Simulation summary

* BiIn (P4/nmm, tetragonal): r²SCAN+rVV10 calculated band gap 0.00 eV
* orthorhombic MgSiN₂: DFT-HSE06 calculated band gap 5.55 eV; vs lab value: band gap = 5.6 eV (wurtzite-type superstructure, orthorhombic, powder, X-ray absorption and emission spectroscopy)
* orthorhombic TiCaO₃ (Pnma, orthorhombic): DD-r²SCANH calculated band gap 4.32 eV; vs lab value: band gap = 3.5 eV (perovskite, approximate)
* Hg2Tl3 (I-43d): DFT-r2SCAN calculated band gap 0.00 eV
* Si3O6At (C2/m): DFT-HSE06 calculated band gap 2.22 eV
* AgMgSb (I4̄c2, tetragonal): DFT-HSE06 calculated band gap 0.33 eV; vs lab value: band gap = 0.16 eV (estimate from experiment)
* AlCu₂BTe₄ (I4̄, tetragonal): DFT-HSE06 calculated band gap 1.91 eV
* Si₃As₄O₁₂ (R3c, rhombohedral): r²SCAN+rVV10 calculated band gap 5.05 eV
* BeCu₂GeSe₄ (I4̄2m, tetragonal): DFT-HSE06 calculated band gap 0.71 eV
* TaNb2B3O12 (I41/amd): DFT-HSE06 calculated band gap 4.52 eV
* zircon-type ThSiO₄: DFT-HSE06 calculated band gap 6.92 eV
* ZnGe8S (Imm2): DFT-HSE06 calculated band gap 0.81 eV
* CaGe₃Te₄ (R3m, rhombohedral): DFT-HSE06 calculated band gap 1.14 eV
* Zn₂GeP₂Se (I4̄m2, tetragonal): DFT-HSE06 calculated band gap 1.24 eV
* NiGeS (Pmn2₁, orthorhombic): DFT-HSE06 calculated band gap 0.00 eV
* SnGeSi2 (I-42d): DFT-HSE06 calculated band gap 1.04 eV